DFT results

Ru5Rh (R32, #155), (10-10) face, thickness t = 8.1 Å | DFT (r2SCAN) | DOS near EF (about ±0.2 eV): 1.403 states/eV per atom
Hf3S5Te (P31m, #157), two-dimensional crystal, 4-layer-thick film | rVV10 | harmonic average of the effective mass of holes over crystal directions: 0.271 mₑ
ordered Ga0.5Al1.5BP3 (C2, #5), neutral Cu_i center, 36-atom cell, μi = μi(pure element) | DFT-PBEsol (remark: doubtful) | formation energy: 1.8 eV
CaZnTeO5 (C2/c, #15), (110) face, thickness t = 10.1 Å | DFT (r2SCAN) | surface energy γ: 0.8 J m⁻²
Ti3SiGe5 (C2) | r²SCAN-L | calculated bandgap: 0.0 eV
ordered MoVS2.5Te1.5 (Cm, #8), Se_Te center (site 3 of 3), substitution level 1/6 | r²SCAN+D3(BJ)-ATM | substitutional energy: -0.9 eV
Sc3Cu2AgSe6 (P-31m) | DFT (r2SCAN) (remark: doubtful: the cell and its end members may not have kept one structure) | energy relative to the composition-weighted average of ScCuSe2 and ScAgSe2 in their P-3m1 forms: 18.55 meV/atom
AlHfNbO6 (P42nm, #102), neutral Nb_Hf center, 36-site supercell | r²SCAN+rVV10 | calculated max. energy gap near EF: 1.886 eV | calculated energy separation between the highest filled and lowest empty states: 0.676 eV
FeCo2B, film, in (010) orientation,, thickness: approx. 10 Å | hybrid DFT (HSE06) | DOS near EF (about ±0.2 eV): 0.189 states/eV per atom | near-EF spin polarization: 17.54 % | largest single-site spin moment (m_max): 3.105 μ_B
lithium orthotantalate (C2/m, #12), (010) face, thickness t = 4.6 Å | mBEEF | calculated smallest direct gap: 1.447 eV [measured: bulk Li3TaO4 (alloy, Fm-3m): smallest direct gap 4.95 eV (diffuse reflectance)]
Rb2PdP2 (Cmcm, #63), neutral P_i center, 30-site supercell | DFT (LDA) | net magnetic moment of the simulation cell (spin only): 0.998 μ_B | largest single-site spin moment (m_max): 0.390 μ_B
sodium hexafluorozirconate (P-31m, #162), neutral Ar_i center, 27-atom cell, μi = μi(pure element) | DFT (r2SCAN) | formation energy: 1.9 eV
AgNi2IO6 (R3), neutral Ni-on-Ag antisite, 40-atom cell, from the pure elements | DFT-PBEsol (remark: doubtful) | formation energy: -1.0 eV
V4AuAlB2 (Amm2, #38) | DFT (r2SCAN) | atomic volume: 13 A^3/atom
ordered InTe0.5S0.5 (R3m, #160), two-dimensional crystal, 2-layer-thick film | TASK (remark: doubtful) | electron affinity: 4.5 eV
LiRuO3 (C2/m), neutral O vacancy (site 1 of 2), 30-atom cell | hybrid DFT (HSE06) | DOS near EF (about ±0.4 eV): 0.247 states/eV per atom
In2S2Se, two-dimensional crystal | PBEsol+D3 | electron affinity: 5.8 eV
Nb5S2 (I4/mmm) | hybrid DFT (HSE06) | DOS near EF (about ±0.2 eV): 0.520 states/eV per atom
Ag2CdGeTe4 (I-4), neutral Ge-on-Cd antisite, 32-atom cell, from the pure elements | SCAN+rVV10 (remark: doubtful: it includes the strain energy of another functional's geometry) | formation energy: 1.6 eV
Rh6SnSb (Fm-3m), neutral Sn vacancy, 32-atom cell, from the pure elements | DFT (r2SCAN) | formation energy: 3.8 eV
Ba2Ag3In4Ga (P-4m2, #115) | DFT-PBEsol (remark: doubtful: it relaxed to a cell whose proportions differ from the given one's by over 8%) | DOS near EF (about ±0.4 eV): 0.547 states/eV per atom
Zr4PdAu (P4/mmm), neutral Au-on-Pd antisite, 24-atom cell | N12 | DOS near EF (about ±0.4 eV): 0.694 states/eV per atom
2H-SnS2 (P-3m1), neutral Sn interstitial, 27-atom cell, S-rich | r²SCAN+rVV10 (remark: doubtful: it includes the strain energy of another functional's geometry) | formation energy: 3.5 eV
Cs2TaI6 (Fm-3m), (111) surface, 19.7 Å film | DFT (LDA) | DOS near EF (about ±0.2 eV): 1.064 states/eV per atom
scheelite scandium vanadate, Cu_V center, substitution level 1/10 | WC | calculated energy separation between the highest filled and lowest empty states: 0.066 eV
Sr3Pd4Sn7 (P-1, #2), Au_Pd center (5-fold site), substitution level 1/8 | DFT (r2SCAN) | substitutional energy: 0.4 eV
Sc5SnTe5 (C2/m, #12), (100) face, thickness t = 6.1 Å | vdW-DF-C09 | electron work function: 3.7 eV
BeHgGeSe4 (I-4, #82), Sb_Ge center, substitution level 1/5 | r²SCAN+D3(BJ) (remark: doubtful: it includes the strain energy of another functional's geometry) | substitutional energy: 1.3 eV
CrAlF6 (R-3, #148), (11-20) face, thickness t = 9.9 Å | hybrid DFT (HSE06) | calculated bandgap: 4.4 eV
PdCu2Al (F-43m), (110) surface, 8.3 Å film | DFT (r2SCAN) | electron work function: 4.8 eV
Mg2Pb3S3Se2 (R3m) | rVV10 | harmonic average of the effective mass of holes over crystal directions: 0.245 mₑ
PtAg2, (10-11) film, about 11 Å thick ({511} on the underlying cubic axes), with Cu for the outermost Ag | hybrid DFT (HSE06) | calculated bandgap: 0.0 eV